Calculated properties

Calculations on Rb5NdO4 (space group Pmmn) with HSE06 (remark: 4f levels left out) yield a calculated minimum direct band gap of 2.97 eV.
With HSE06, we obtain for Ba2 Eu1 Te3 (space group P-3m1, No. 164) a calculated minimum direct band gap of 1.74 eV.
Calculations on Co1 F6 Li1 Pd1 (space group P42nm, No. 102) with r2SCAN+U yield a calculated minimum direct band gap of 0.54 eV.
With HSE06, we obtain for GaF3 (space group Im-3) a calculated minimum direct band gap of 7.66 eV and a bandgap calculated with spin–orbit coupling (SOC) of 7.64 eV. Experiment gives GaF3 (R-3c) a band gap of 9.8 eV. Experiment gives GaF3 (rhombohedral, R-3c) a band gap of 9.6 eV.
With HSE06, we obtain for Np1 O6 Pu1 Rb2 (space group Fm-3m, No. 225) a calculated minimum direct band gap of 2.98 eV.
Calculations on O8 P2 Ra1 Ti1 (space group C2/m, No. 12) with r²SCAN yield a calculated minimum direct band gap of 3.18 eV and a bandgap calculated with spin–orbit coupling (SOC) of 3.14 eV.
Calculations on BiB2O4F (space group P32) with GW (G₀W₀@r2SCAN) yield a calculated minimum direct band gap of 6.93 eV, a quasiparticle residue at the top of the valence band of 0.79, a Z factor at the conduction band edge of 0.84, a bandgap calculated with spin–orbit coupling (SOC) of 6.03 eV and a calculated minimum vertical band gap in the presence of SOC of 6.05 eV. In experiments on it, the band gap is 4.43 eV (powder, 295 K, UV-Vis diffuse reflectance).
Calculations on cubic dicalcium silicide with HSE06 yield a calculated minimum direct band gap of 1.06 eV and a bandgap calculated with spin–orbit coupling (SOC) of 1.02 eV. Experiment gives Ca2Si (Pnma) a band gap of 0.9 eV (298 K, from conductivity slope or optical absorption edge, not stated which).
Calculations on Ce1 Na1 O4 Ti1 (space group P4/nmm, No. 129) with r2SCAN+U yield a calculated minimum direct band gap of 0.36 eV.
Calculations on ZnAl2Te4 (space group I-4) with HSE06 yield a calculated minimum direct band gap of 2.57 eV, a bandgap calculated with spin–orbit coupling (SOC) of 2.15 eV and a calculated minimum vertical band gap in the presence of SOC of 2.27 eV.
With GW (G₀W₀@r2SCAN), we obtain for Ca1 F6 Sn1 (space group Fm-3m, No. 225) a calculated minimum direct band gap of 10.98 eV, a quasiparticle residue at the top of the valence band of 0.81, a Z factor at the conduction band edge of 0.89, a bandgap calculated with spin–orbit coupling (SOC) of 10.98 eV and a calculated minimum vertical band gap in the presence of SOC of 10.98 eV.
With r2SCAN+U, we obtain for Ge1 Mn3 Na3 O8 (space group C2/m, No. 12) a calculated minimum direct band gap of 1.75 eV.
With HSE06, we obtain for Cs1 Mn1 Mo2 O8 (space group C2/m, No. 12) a calculated minimum direct band gap of 3.15 eV.
Calculations on C18H16N2S2 (space group P21/c, No. 14) with HSE06 yield a calculated minimum direct band gap of 4.25 eV and a bandgap calculated with spin–orbit coupling (SOC) of 4.19 eV.
Calculations on Ag1 K1 S4 Y2 (space group Cmcm, No. 63) with HSE06 yield a calculated minimum direct band gap of 2.35 eV and a bandgap calculated with spin–orbit coupling (SOC) of 2.25 eV.
With HSE06, we obtain for Li1 O6 Sr2 Tc1 (space group P21/c, No. 14) a calculated minimum direct band gap of 2.31 eV and a bandgap calculated with spin–orbit coupling (SOC) of 2.31 eV.
With HSE06, we obtain for C13H12Cl2N4OPb (space group P-1, No. 2) a calculated minimum direct band gap of 3.16 eV, a bandgap calculated with spin–orbit coupling (SOC) of 3.14 eV and a calculated minimum vertical band gap in the presence of SOC of 3.14 eV.
Calculations on Eu2 F1 K5 O13 Si4 (space group P21/m, No. 11) with r²SCAN yield a calculated minimum direct band gap of 0.54 eV.
Calculations on C14H16FN5O3 (space group P-1, No. 2) with HSE06 yield a calculated minimum direct band gap of 3.27 eV and a bandgap calculated with spin–orbit coupling (SOC) of 3.25 eV.
With HSE06, we obtain for Nb1 O4 Rh1 (space group Cmmm, No. 65) a calculated minimum direct band gap of 0.77 eV, a bandgap calculated with spin–orbit coupling (SOC) of 0.82 eV and a calculated minimum vertical band gap in the presence of SOC of 0.82 eV.
With r2SCAN+rVV10, we obtain for C13H23ClO (space group P21, No. 4) a calculated minimum direct band gap of 5.01 eV.
Calculations on colquiriite-type LiSAF with HSE06 yield a calculated minimum direct band gap of 9.79 eV and a bandgap calculated with spin–orbit coupling (SOC) of 9.75 eV. Experimentally, LiSrAlF6 (P-31c) has an optical gap of 10.4 eV (optical absorption edge).
Calculations on denningite-type CuMnTe4O10 with HSE06 yield a calculated minimum direct band gap of 3.33 eV and a bandgap calculated with spin–orbit coupling (SOC) of 3.33 eV.
Calculations on beta-beryllium chloride with HSE06 yield a calculated minimum direct band gap of 7.82 eV and a bandgap calculated with spin–orbit coupling (SOC) of 7.81 eV.
Calculations on Ca5Ta4O15 (space group P-3m1) with r²SCAN yield a calculated minimum direct band gap of 3.66 eV and a bandgap calculated with spin–orbit coupling (SOC) of 3.48 eV.
With r2SCAN+U, we obtain for Tl2InPuCl6 (space group P21/c) a calculated minimum direct band gap of 2.04 eV and a bandgap calculated with spin–orbit coupling (SOC) of 1.79 eV.
Calculations on Cl8 Cr1 Cu2 K1 (space group P-1, No. 2) with HSE06 yield a calculated minimum direct band gap of 2.74 eV.
With HSE06, we obtain for Ag1 Cs1 Pa1 Te3 (space group P21/m, No. 11) a calculated minimum direct band gap of 1.51 eV.
With HSE06, we obtain for Ra2PrBiO6 (space group R-3) (remark: 4f levels left out) a calculated minimum direct band gap of 3.67 eV, a bandgap calculated with spin–orbit coupling (SOC) of 3.63 eV and a calculated minimum vertical band gap in the presence of SOC of 3.69 eV.
Calculations on Br4 C4 S1 (space group Pc, No. 7) with HSE06 yield a calculated minimum direct band gap of 3.87 eV and a bandgap calculated with spin–orbit coupling (SOC) of 3.86 eV.
With HSE06, we obtain for Br5 F1 Rb2 Re1 (space group I4mm, No. 107) a calculated minimum direct band gap of 2.79 eV.
With HSE06, we obtain for Cs1 H2 Rb1 Se2 (space group I4/m, No. 87) a calculated minimum direct band gap of 3.88 eV and a bandgap calculated with spin–orbit coupling (SOC) of 3.85 eV.